r2SCAN run on BeCd5S4Se2 [Pmm2, orthorhombic] finished: static εr = 10.1
PBEsol run on δ-Al3Pd2, at 4.5 GPa finished: V/N = 15.3 Å3/atom
r2SCAN run on YSH [P63/mmc], +2% biaxial strain in the (11-20) plane finished: strain energy = 7.724 meV/atom, half-trace of the in-plane stress tensor (compression negative) = 3.919 GPa
r2SCAN run on calcium scandium phosphide CaScP [P4/nmm, tetragonal] finished: theoretical VBM–CBM gap = 0.00 eV
OFR2 run on Ti4InC2P [P-6m2] finished: V/N = 13.7 Å3/atom
r2SCAN run on LaIr intermetallic [P63/mmc, hexagonal] finished: product of resistivity and electron mean free path in the ab plane = 28.50 10⁻¹⁶ Ω m², ρ × λ parallel to the c axis = 24.02 10⁻¹⁶ Ω m²
PET-OMat-S (machine-learned potential) run on InP [P63/mmc], at 2 GPa finished: V/N = 21.1 Å3/atom [experiment: InP (F-43m) at ambient pressure: volume = 25.27 Å³/atom (diffraction)]
PBEsol run on tantalum silicide TaSi [Pnma, orthorhombic] finished: lowest zone-center optical phonon frequency (negative if imaginary) = 99.55 cm^-1
PET-OMat-S (machine-learned potential) run on strontium calcium magnesium sulfide SrCaMgS3 [C2/c, monoclinic] finished: V/N = 23.1 Å3/atom
r2SCAN run on ordered Cs0.5Rb0.5S [Pmc21, orthorhombic] finished: formation energy from the elements = -1.11 eV atom⁻¹
r2SCAN run on magnesium metastannate [P21/m, monoclinic], under uniaxial strain of -2.4% in the [010] direction, other dimensions fixed finished: strain energy = 6.405 meV/atom, σ (uniaxial, tension positive) = -6.683 GPa
HSE06 run on ScInTeS5 [P1] finished: lowest zone-center optical phonon frequency (negative if imaginary) = 47.15 cm^-1